Computed values

[PBE] BaIn2O4 [P2_1/c, no. 14]: lattice constant a = 10.553 Å, lattice constant b = 5.914 Å, lattice constant c = 14.646 Å, cell angle β = 110.09 degrees
[SCAN] FeSi-type CrSi: lattice constant a = 4.609 Å [measured: a = 4.62 Å (B20 (FeSi type))]
[r2SCAN+D3] CrB-type ScSi: lattice constant a = 3.967 Å, lattice constant b = 9.837 Å, lattice constant c = 3.644 Å [measured: a = 3.988, b = 9.882, c = 3.659 Å (powder, experimental cell quoted from ICSD 42946, on the paper's own axes)]
[revPBE] GaV4S8 [F-43m]: lattice constant a = 9.817 Å [measured: a = 9.665 Å (295 K, synchrotron powder X-ray diffraction)]
[PBE] Eu2ZnGe2OS6 [P-42_1m, no. 113]: lattice constant a = 9.438 Å, lattice constant c = 6.170 Å [measured: a = 9.397, c = 6.159 Å (powder XRD)]
[LDA] Cs2HgSe2 [Pbam, no. 55]: lattice constant a = 8.031 Å, lattice constant b = 9.979 Å, lattice constant c = 4.628 Å [measured: a = 8.185, b = 10.33, c = 4.711 Å (100 K, diffraction, on the paper's own axes)]
[HSEsol] GdAlO3 perovskite [Pnma, no. 62]: lattice constant a = 5.274 Å, lattice constant b = 7.383 Å, lattice constant c = 5.202 Å [measured: a = 5.29, b = 7.44, c = 5.25 Å (powder XRD, on the paper's own axes)]
[BEEF-vdW] marcasite-type RuP2 [Pnnm]: lattice constant a = 5.147 Å, lattice constant b = 5.936 Å, lattice constant c = 2.905 Å [measured: a = 5.117, b = 5.891, c = 2.871 Å (diffraction, on the paper's own axes)]
[BEEF-vdW] spinel CdFe2O4: lattice constant a = 8.836 Å [measured: a = 8.684 Å (spinel)]
[optB86b-vdW] Sr2Co2O5 [Ima2]: lattice constant a = 16.216 Å, lattice constant b = 5.388 Å, lattice constant c = 5.320 Å [measured: a = 15.778, b = 5.574, c = 5.47 Å (diffraction, on the paper's own axes)]
[LAK] O'3-NaNiO2 [C2/m]: lattice constant a = 5.400 Å, lattice constant b = 2.848 Å, lattice constant c = 5.579 Å, cell angle β = 111.38 degrees [measured: a = 5.321, b = 2.844, c = 5.582 Å (powder diffraction, on the paper's own axes)]
[r2SCAN+D4] NbMn2 Laves phase: lattice constant a = 5.012 Å, lattice constant c = 8.024 Å [measured: a = 4.88, c = 7.98 Å (C14)]
[HSE06] C15 NdIr2: lattice constant a = 7.619 Å [measured: a = 7.605 Å (C15 Cu2Mg type)]
[LAK] AlB2-type CrB2 [P6/mmm, no. 191]: lattice constant a = 2.991 Å, lattice constant c = 3.112 Å [measured: a = 2.969, c = 3.066 Å (θ, AlB2 type)]
[revTPSS] alpha-MnMoO4: lattice constant a = 10.498 Å, lattice constant b = 9.474 Å, lattice constant c = 7.172 Å, cell angle β = 107.16 degrees [measured: a = 10.469, b = 9.516, c = 7.143 Å (single crystal, single-crystal X-ray diffraction, on the paper's own axes)]
[r2SCANh] PbCuAsS3 [Pmn2_1, no. 31]: lattice constant a = 7.605 Å, lattice constant b = 8.147 Å, lattice constant c = 8.957 Å [measured: a = 7.636, b = 8.081, c = 8.747 Å (diffraction, on the paper's own axes)]